WS2, sheet
functional: DFT (PBE)
theoretical band gap: 1.82 eV

GeTe, sheet
functional: rev-vdW-DF2
theoretical band gap: 0.87 eV

PbSn3O4, sheet, -1.2% uniaxial strain along the shortest lattice vector
functional: HSE06@PBE
theoretical band gap: 3.40 eV

wurtzite CdTe [P63mc]
functional: HSE06 hybrid DFT
theoretical band gap: 1.70 eV
experiment: CdTe (P63mc): band gap 1.47 eV (film, UV-Vis absorption)

ordered Sb2S1.5Se1.5, sheet
functional: HSE06 hybrid DFT
theoretical band gap: 0.94 eV

Co2PtPd [Pmmm]
functional: revPBE
theoretical band gap: 0.00 eV

B3N2P [Cm, No. 8], +2.4% uniaxial deformation along [010]
functional: HSE06@PBE
theoretical band gap: 2.12 eV

La3NbO7 [Cmcm, No. 63], +2% (001) biaxial strain
functional: DFT (PBE)
theoretical band gap: 3.00 eV
experiment: unstrained La3NbO7 (phase not stated): band gap 3.9 eV (powder)

Cs3FeF6 [Fm-3m, No. 225]
functional: AM05
theoretical band gap: 1.44 eV

W2TaS5Se, sheet
functional: DFT (PBEsol)
theoretical band gap: 0.00 eV

Ga2AlP2As [P3m1, No. 156]
functional: DFT (PBE)
theoretical band gap: 1.15 eV

Li2PbTiO4 [I-4m2, No. 119]
functional: HSEsol
theoretical band gap: 1.13 eV